Ba2GaTe5Y (space group Cmc2_1)
functional: r2SCAN0
volume per atom: 36.1 Å^3/atom
experiment: volume = 34.73 Å³/atom (153 K, diffraction)

BNaO8Si3 (space group P-1)
functional: HSEsol
computed band gap: 7.11 eV

TeZn
functional: revPBE+D3
bulk elastic modulus: 51 GPa
experiment: bulk modulus = 51 GPa (cubic ZnS type, mean cation polyhedral modulus, equals crystal's by symmetry)

Fe2TiO4 (space group Imma)
functional: AM05
bulk elastic modulus: 172 GPa
experiment: Fe2TiO4 (spinel (low-pressure phase), Fd-3m): bulk modulus = 144 GPa (powder, 300 K, equation-of-state fit to XRD volumes)

rock-salt NaCl (space group Fm-3m)
functional: revTPSS
volume per atom: 22.6 Å^3/atom
experiment: volume = 21.99 Å³/atom (293 K, diffraction)

Ga3Sc5 (space group P6_3/mcm)
functional: DFT-HSE06
net magnetization: 0.00 μ_B/atom

Cs2In2O16Te6 (space group P-1), on the r2SCAN structure
functional: an optimally tuned hybrid with spin-orbit coupling
computed direct band gap: 5.28 eV

spinel Co3S4
functional: r2SCAN-L
spin magnetic moment of Co: 1.78 Bohr magnetons

Al
functional: PBE0
volume per atom: 16.1 Å^3/atom
experiment: volume = 16.41 Å³/atom (diffraction)

CsCuS6 (space group P-1)
functional: vdW-DF2
volume per atom: 28.3 Å^3/atom
experiment: volume = 25.24 Å³/atom (diffraction)

Ba3Dy2P4S16 (space group Pbcn), on the r2SCAN structure
functional: DD-RSH-CAM
remark: 4f levels left out
computed direct band gap: 4.14 eV

hexagonal La2O2S
functional: BLYP
computed direct band gap: 3.11 eV

α-Al2O3 (space group R-3c)
functional: DFT-r2SCAN
longitudinal sound speed: 11.0 km/s
speed of sound (shear): 6.48 km/s
Debye temperature θD: 1046 K
experiment: longitudinal speed of sound = 10.8 km/s (ceramic, 298 K, density 3.90 g/cm3), transverse speed of sound = 6.4 km/s (corundum), Debye temperature = 1030 K (corundum, from elastic constants, from room-temperature mean sound velocity)

skutterudite As3Co
functional: MS2
G (polycrystalline average): 98.6 GPa
effective isotropic Young modulus Y: 233 GPa
isotropic Poisson ratio ν: 0.182
elastic stiffness constant C11: 271 GPa
elastic stiffness constant C12: 48.0 GPa
elastic stiffness constant C13: 48.0 GPa

Be2O4Si (space group R-3)
functional: DFT-PBEsol
bulk elastic modulus: 182 GPa
experiment: bulk modulus = 212.8 GPa (isotropic average of measured elastic constants)

LuCoC2 (space group Amm2)
functional: B3LYP
volume per atom: 11.7 Å^3/atom

CdI2-type I2Mn
functional: PBE+D3
remark: D3 may have made this false
volume per atom: 31.9 Å^3/atom

Fe2MnGa (space group Fm-3m)
functional: BLYP
E_form: 0.02 eV per atom

As2BaMn2 (space group I4/mmm)
functional: vdW-DF-cx
longitudinal sound speed: 4.02 km/s
speed of sound (shear): 2.36 km/s
Debye temperature θD: 280 K
experiment: Debye temperature = 246 K (tetragonal ThCr2Si2-type, calorimetric, low-temperature heat capacity)

SrMgSnSe4 (space group Fdd2)
functional: DFT-r2SCAN
lattice constant a: 21.963 angstrom
cell length b: 22.116 angstrom
lattice parameter c: 13.490 angstrom
experiment: a = 21.76, b = 21.858, c = 13.406 Å (293 K, diffraction, on the paper's own axes)

F4MgSr (space group P2_1)
functional: HSE06+D3
E_form: -3.93 eV per atom

Cr2FeO4 (space group Fd-3m)
functional: vdW-DF-cx
G (polycrystalline average): 57.8 GPa
effective isotropic Young modulus Y: 157 GPa
isotropic Poisson ratio ν: 0.362
elastic stiffness constant C11: 250 GPa
elastic stiffness constant C12: 161 GPa
elastic stiffness constant C13: 161 GPa
experiment: shear modulus = 104.9 GPa (chromite, spinel, single crystal, 298 K), C11 = 322.5 GPa (chromite, single crystal, 298 K), C12 = 143.7 GPa (chromite, single crystal, 298 K)

AlC3Ta4 (space group P6_3/mmc)
functional: HSE06+D3
elastic stiffness constant C33: 499 GPa
elastic stiffness constant C44: 169 GPa
elastic stiffness constant C66: 190 GPa

Ga2O4Zn spinel
functional: revPBE
remark: the highest polar mode's
zone-centre transverse optical phonon frequency: 503 cm-1